Computed values

CdTi2 [I4/mmm, no. 139], same cell size and shape as Ti2Pd; DFT (LDA); mean density of states in a window of roughly ±0.2 eV centred on E_F 1.054 states/eV per atom; avg. Fermi velocity v_F 2.788 10⁵ m/s
NbW2 [I4/mmm, no. 139]; PBE+SOC; mean density of states in a window of roughly ±0.2 eV centred on E_F 0.399 states/eV per atom; avg. Fermi velocity v_F 7.893 10⁵ m/s
Mo [Im-3m, no. 229], (001)-plane biaxial strain: +1.6%; DFT (r2SCAN); mean density of states in a window of roughly ±0.2 eV centred on E_F 0.577 states/eV per atom; avg. Fermi velocity v_F 8.095 10⁵ m/s; ħω_p (directional average) 8.413 eV; free-carrier plasma energy in the ab plane 8.354 eV; c-axis Drude plasma frequency 8.531 eV; direction-averaged ρλ 6.451 10⁻¹⁶ Ω m²; vs lab value: Mo (Im-3m): product of resistivity and mean free path 7.7 10⁻¹⁶ Ω m² (film, 295 K, by Fuchs' model, Fuchs-Sondheimer fit of resistivity against thickness); unstrained Mo (Im-3m): plasma energy 5.78 eV (from infrared Drude fit, optical), plasma energy 7.5 eV
NiTa3 [Pm-3m, no. 221], same cell size and shape as Mo3Ni; DFT (LDA); mean density of states in a window of roughly ±0.2 eV centred on E_F 1.072 states/eV per atom; avg. Fermi velocity v_F 4.163 10⁵ m/s; highest spin magnetic moment among all atomic sites 0.000 μ_B
CMoZr2 [P63/mmc, no. 194]; WC; mean density of states in a window of roughly ±0.2 eV centred on E_F 0.973 states/eV per atom
hcp Re [P63/mmc], +2.4% biaxial strain in the (0001) plane, other dimensions held; DFT-PBEsol; mean density of states in a window of roughly ±0.2 eV centred on E_F 0.890 states/eV per atom; ħω_p (directional average) 7.198 eV; free-carrier plasma energy in the ab plane 6.632 eV; c-axis Drude plasma frequency 8.212 eV; direction-averaged ρλ 5.976 10⁻¹⁶ Ω m²; in-plane ρλ product 6.920 10⁻¹⁶ Ω m²
MoNb2Ru [P4/mmm, no. 123]; PBEsol+SOC; mean density of states in a window of roughly ±0.2 eV centred on E_F 0.467 states/eV per atom; avg. Fermi velocity v_F 3.969 10⁵ m/s
CTaTi [P3m1, no. 156]; TPSS; mean density of states in a window of roughly ±0.2 eV centred on E_F 0.963 states/eV per atom; avg. Fermi velocity v_F 2.711 10⁵ m/s
α-Sn [Fd-3m], at 2 GPa; DFT (LDA); mean density of states in a window of roughly ±0.2 eV centred on E_F 0.037 states/eV per atom
C15 Laves phase TaV2, (001) plane strained biaxially by +3%, remaining dimensions unchanged; DFT-PBEsol; mean density of states in a window of roughly ±0.2 eV centred on E_F 1.366 states/eV per atom; ħω_p (directional average) 3.291 eV; free-carrier plasma energy in the ab plane 3.171 eV; c-axis Drude plasma frequency 3.519 eV; direction-averaged ρλ 8.794 10⁻¹⁶ Ω m²; in-plane ρλ product 9.428 10⁻¹⁶ Ω m²
FeSb [P63/mmc, no. 194]; DFT-PBE (remark: not the ground state); mean density of states in a window of roughly ±0.2 eV centred on E_F 0.994 states/eV per atom; avg. Fermi velocity v_F 2.874 10⁵ m/s; spin polarisation of the electronic states near the Fermi level -45.77 %; highest spin magnetic moment among all atomic sites 1.414 μ_B
P2Sc [P6/mmm, no. 191]; DFT (r2SCAN); mean density of states in a window of roughly ±0.2 eV centred on E_F 0.428 states/eV per atom; avg. Fermi velocity v_F 8.807 10⁵ m/s